Calculated properties

With PBEsol, we obtain for a neutral N_i center in Hf2 N2 S1 (space group Immm) (25-atom supercell) a greatest distance moved by any host atom of 0.973 Å. Calculations on W3Mo2 (space group Fmmm) with PBEsol yield a N(E) within ~0.2 eV of EF of 0.534 states/eV per atom. With LDA, we obtain for ZrTiS2 (space group P4mm) (remark: doubtful: it includes the strain energy of another functional's geometry) a ΔHf of -1.65 eV per atom. With HSE06@PBE, we obtain for a sheet of Mo1 Se4 W1 (space group Pmma) (layer count 4) a calculated minimum direct energy gap of 1.621 eV. Experiment gives bulk Mo1 Se4 W1 (alloy, P63/mmc) a smallest direct gap of 1.56 eV (optical absorption at room temperature). With PBE, we obtain for the (010) surface of Pt5NiSi3 (space group Amm2) (5.6 Å film) a N(E) within ~0.2 eV of EF of 0.470 states/eV per atom. Calculations on Al3 As4 B4 Ga1 N4 (space group P-6m2) with PBE+D3(BJ) (remark: doubtful: the cell and its end members may not have kept one structure) yield a mixing energy relative to AlBNAs and GaBNAs in the P-6m2 structure of -0.876 meV per atom. Calculations on Ga substituting for Si (site 2 of 3) in Ge7Si3 (space group Cm) (1 in 9) with PBE yield a calculated widest gap in the density of states around EF of 0.218 eV and a calculated occupied-unoccupied gap of 0.000 eV. With PBE, we obtain for the Mo3 Te3 Tl1(0001) surface (space group P6_3/m) (film thickness 9.2 Å) a valence band maximum below the vacuum level of 4.46 eV. Calculations on Al1 N3 Sc2 (space group I4/mmm) with revTPSS (remark: doubtful: the gap is so narrow that the bands may be inverted) yield an electron band mass of 0.20 m₀. With SevenNet-l3i5 (machine-learned potential), we obtain for a neutral V_Ag center (site 2 of 2) in Ag3 Bi1 In2 O6 (space group C2/m) (36 atoms per supercell, pure elements as reference) a formation enthalpy of 0.33 eV. Calculations on the Al2 Li1 Na1 O4(010) surface (space group C2/m) (film thickness 4.3 Å) with PBEsol yield a valence band maximum below the vacuum level of 4.97 eV. With r2SCAN, we obtain for the (110) surface of zinc-blende GaAs (space group F-43m) (12.2 Å film) (remark: doubtful: it includes the strain energy of another functional's geometry) a surface formation energy of 0.72 J/m2. Measurements on it find a surface energy of 0.76 J/m² ((110) face, fracture surface energy). With PBEsol, we obtain for the Mo1 W4(100) surface (space group C2/m) (film thickness 6.4 Å) a surface formation energy of 3.94 J/m2. With PBE, we obtain for Al1 As2 Ga2 In1 P2 (space group Pm) a largest normal-mode wavenumber at the simulation cell's Brillouin-zone center of 385.0 cm⁻¹ and a mixing energy relative to Ga3AlP2As2 and In3AlP2As2 in the Pm structure of 20.75 meV per atom. Calculations on a neutral V_Al center (site 2 of 3) in Al3 O6 Sc1 (space group R3) (40 atoms per supercell, pure elements as reference) with optB86b-vdW (remark: doubtful: it includes the strain energy of another functional's geometry) yield a formation enthalpy of 11.80 eV. Calculations on a neutral V_Si center (site 3 of 4) in Hf1 Si4 Ti1 (space group Amm2) (30 atoms per supercell, pure elements as reference) with PBEsol yield a formation enthalpy of 1.61 eV. With r2SCAN+D3(BJ)-ATM, we obtain for the N5 Sc3 Y2(110) surface (space group I4/mmm) (film thickness 7.1 Å) a valence band maximum below the vacuum level of 3.35 eV. With r2SCAN+rVV10, we obtain for the C4 Si3 Ti1(11-20) surface (space group P3m1) (film thickness 7.8 Å) a CBM depth below vacuum of 3.89 eV. With r2SCAN, we obtain for a neutral P vacancy in rock-salt ScP (space group Fm-3m) (32-atom cell, Sc-rich) (remark: doubtful: it includes the strain energy of another functional's geometry) a formation enthalpy of -0.22 eV. With LDA, we obtain for Br1 N1 Nb1 (space group P3m1) (remark: doubtful: it includes the strain energy of another functional's geometry) a ΔHf of -1.17 eV per atom. With LDA, we obtain for NiCu (space group P-6m2) a magnetic moment per atom of 0.00 Bohr magnetons per atom. With rev-vdW-DF2, we obtain for a B_Ge center (site 2 of 2) in Ge2 Sb1 Sc1 Te5 (space group P3m1) (1-in-8 replacement) (remark: doubtful: the moment doesn't fit the electron count, so bands are partly filled on this k-mesh) a total spin moment ms of the cell of 0.781 μ_B and a maximum atom-resolved spin moment of 0.151 μ_B. With spline MEAM (force field), we obtain for α-Ta an average volume per atom of 18.4 Å³ per atom. Experimentally, it has a volume of 18.06 Å³/atom (diffraction). With PBEsol, we obtain for the (100) surface of TaVN2 (space group Imm2) (4.3 Å film) (remark: doubtful: it includes the strain energy of another functional's geometry) a surface formation energy of 3.58 J/m2.